{"formula": "rhombohedral magnesium orthovanadate", "sg": "R-3m, No. 166", "xc": "PBEsol0", "theoretical maximum bandgap in the neighbourhood of the Fermi energy [eV]": 5.893, "theoretical gap between the highest occupied and lowest unoccupied levels [eV]": 5.893, "experiment": "Mg3V2O8 (Cmce): optical gap = 3.85 eV (fundamental absorption boundary, optical absorption)"}
{"formula": "tetragonal CaPd2Zn2", "sg": "I4/mmm, No. 139", "case": "neutral palladium-site vacancy (VPd) (4-fold site), 30-atom cell, from the pure elements", "xc": "PET-OMat-S (machine-learned potential)", "formation energy [eV]": 1.50}
{"formula": "orthorhombic FeCu3O6", "sg": "Cmmm, No. 65", "case": "nitrogen-on-oxygen substitution (NO) (4-fold site), 1 in 18", "xc": "BEEF-vdW", "remark": "not the ground state; doubtful: it includes the strain energy of another functional's geometry", "substitution energy E_sub [eV]": 3.26}
{"formula": "rhombohedral V2WTa2C5", "sg": "R3m, No. 160", "case": "neutral tungsten-on-tantalum antisite defect (W_Ta) (site 1 of 2), 40-atom cell", "xc": "r²SCAN+rVV10", "remark": "doubtful: the cells may differ in a second way, such as a distortion that only some of them made, so their differences needn't come from the stated change", "density of states within about 0.4 eV of the Fermi energy [states/eV per atom]": 0.437}
{"formula": "hexagonal V2WB6", "sg": "P6/mmm, No. 191", "case": "neutral tungsten-on-vanadium antisite defect (W_V), 27-atom cell", "xc": "PBEsol", "density of states within about 0.4 eV of the Fermi energy [states/eV per atom]": 0.453}
{"formula": "orthorhombic In2Al2P3As", "sg": "Fmm2, No. 42", "xc": "PBEsol+D3(BJ)", "theoretical maximum bandgap in the neighbourhood of the Fermi energy [eV]": 1.288, "theoretical gap between the highest occupied and lowest unoccupied levels [eV]": 1.288}
{"formula": "TiRhCu2", "sg": "I4/mmm", "case": "(100) surface, 3.6 Å film", "xc": "r2SCAN", "surface energy [J m⁻²]": 2.10}
{"formula": "hexagonal Ti4C2SSe", "sg": "P-6m2, No. 187", "case": "fluorine-on-sulfur substitution (FS), 1 in 4", "xc": "PBEsol", "substitution energy E_sub [eV]": -0.41}
{"formula": "orthorhombic Cd2ZnS3", "sg": "Pmn21, No. 31", "case": "(100)-oriented surface, 8.0 Å film", "xc": "GAM", "remark": "doubtful: it includes the strain energy of another functional's geometry", "surface energy [J m⁻²]": 0.36}
{"formula": "trigonal Ba3RuFe2O9", "sg": "P-3m1, No. 164", "xc": "r2SCAN", "density of states within about 0.4 eV of the Fermi energy [states/eV per atom]": 0.197, "spin polarisation of the electronic states near the Fermi level [%]": 39.28, "largest atomic spin magnetic moment [μB]": 3.686}
{"formula": "monoclinic BaScAsO5", "sg": "C2/c, No. 15", "case": "neutral scandium-site vacancy (VSc), 32-atom cell", "xc": "r²SCAN+D3(BJ)-ATM", "total spin magnetic moment of the cell [μB]": 3, "largest atomic spin magnetic moment [μB]": 0.817}
{"formula": "Ga2AlN3", "sg": "P-4m2", "case": "neutral Ga vacancy (site 3 of 3), 48-atom cell", "xc": "WC", "theoretical maximum bandgap in the neighbourhood of the Fermi energy [eV]": 1.153, "theoretical gap between the highest occupied and lowest unoccupied levels [eV]": 0.000, "experiment": "Ga2AlN3 (alloy, P63mc): band gap = 4.09 eV (film, photoluminescence peak)"}
{"formula": "monoclinic MnSn2O2Cl2", "sg": "C2/m, No. 12", "case": "two-dimensional structure, 2 layers", "xc": "r²SCAN+rVV10", "remark": "not the ground state", "ionisation energy [eV]": 5.32}
{"formula": "orthorhombic RbLiBr2", "sg": "Immm, No. 71", "case": "(100)-oriented surface, 10.7 Å film", "xc": "vdW-DF3-opt2", "remark": "doubtful: it includes the strain energy of another functional's geometry", "surface energy [J m⁻²]": 0.31}
{"formula": "Heusler DyAu2In", "xc": "HISS", "theoretical band-gap energy [eV]": 0.00}
{"formula": "tetragonal HfCuGe2", "sg": "P4/nmm, No. 129", "case": "(101)-oriented surface, 3.5 Å film", "xc": "LDA", "density of states within about 0.2 eV of the Fermi energy [states/eV per atom]": 0.583}
{"formula": "monoclinic VMoSb4", "sg": "Cm, No. 8", "case": "rhenium-on-molybdenum substitution (Re_Mo), 1 in 6", "xc": "r2SCAN", "substitution energy E_sub [eV]": 1.00}
{"formula": "orthorhombic BeHgZnTe3", "sg": "Imm2, No. 44", "xc": "PET-OMat-S+D3(BJ) (machine-learned potential)", "heat of formation [eV/atom]": -0.22}
{"formula": "tetragonal Ti2Ir2Co2ZnAl", "sg": "P-4m2, No. 115", "case": "neutral iridium-on-titanium antisite defect (IrTi) (site 2 of 2), 32-atom cell, from the pure elements", "xc": "r²SCAN+rVV10", "formation energy [eV]": 2.61}
{"formula": "tetragonal HfRuGa5", "sg": "P4/mmm, No. 123", "xc": "mBEEF", "density of states within about 0.4 eV of the Fermi energy [states/eV per atom]": 0.347}
{"formula": "Nb4Co6SiGe", "sg": "P-6m2", "xc": "r2SCAN", "lattice constant a [Å]": 4.836, "c-axis length [Å]": 15.10, "density [g/cm³]": 8.972, "nearest-neighbor distance averaged over all atoms [Å]": 2.471, "average distance between Si and its 6 nearest neighbours [Å]": 2.340}
{"formula": "AgBi2O3F", "sg": "P21/m", "case": "(010) surface, 3.5 Å film", "xc": "r²SCAN+D4", "theoretical Eg^dir [eV]": 2.921}
{"formula": "Cu2HgSiSeSTe2", "sg": "Cm", "xc": "HSE06", "heat of formation [eV/atom]": -0.33}
{"formula": "tetragonal Ca2ZrPd9", "sg": "P4/mmm, No. 123", "case": "neutral calcium-site vacancy (VCa), 24-atom cell", "xc": "HSE06", "density of states within about 0.4 eV of the Fermi energy [states/eV per atom]": 0.467}
{"formula": "orthorhombic Ag2SnSe3", "sg": "Cmc21, No. 36", "case": "(010)-oriented surface, 7.3 Å film", "xc": "HSEsol", "theoretical band-gap energy [eV]": 1.60, "experiment": "bulk Ag2SnSe3 (phase not stated): band gap = 0.81 eV (293 K, photoelectric gap, photoconductivity)"}
{"formula": "rhombohedral Pd2NiAu", "sg": "R-3m, No. 166", "case": "(11-20)-oriented surface, 9.6 Å film", "xc": "r2SCAN", "density of states within about 0.2 eV of the Fermi energy [states/eV per atom]": 0.559, "largest atomic spin magnetic moment [μB]": 1.205}
{"formula": "monoclinic FeSbSe", "sg": "P21/c, No. 14", "case": "(010)-oriented surface, 12.1 Å film", "xc": "r2SCAN", "surface energy [J m⁻²]": 0.98}
{"formula": "orthorhombic RbAgO2", "sg": "Cmcm, No. 63", "case": "(100)-oriented surface, 4.6 Å film", "xc": "PBEsol", "ionisation energy [eV]": 3.51}
{"formula": "MgY2Au", "sg": "P4/mmm", "case": "(110) surface, 7.8 Å film", "xc": "mBEEF", "remark": "doubtful: it includes the strain energy of another functional's geometry", "surface energy [J m⁻²]": 1.04}
{"formula": "tetragonal V4Fe5Ga", "sg": "P4/mmm, No. 123", "xc": "PET-OMat-S (machine-learned potential)", "elastic modulus C44 [GPa]": 83.06, "ν_VRH": 0.338, "longitudinal wave velocity of the polycrystalline aggregate [km s⁻¹]": 5.925, "polycrystalline transverse sound velocity [km s⁻¹]": 2.929, "Debye characteristic temperature from elastic data [K]": 428.6}
{"formula": "Ba3Sr", "sg": "P-6m2", "xc": "PBEsol", "heat of formation [eV/atom]": 0.01}
{"formula": "monoclinic HgZnSSe", "sg": "Cm, No. 8", "case": "nitrogen-on-sulfur substitution (NS) (next to 1 Hg and 3 Zn), 1 in 9", "xc": "PET-OMat-S (machine-learned potential)", "substitution energy E_sub [eV]": 3.03}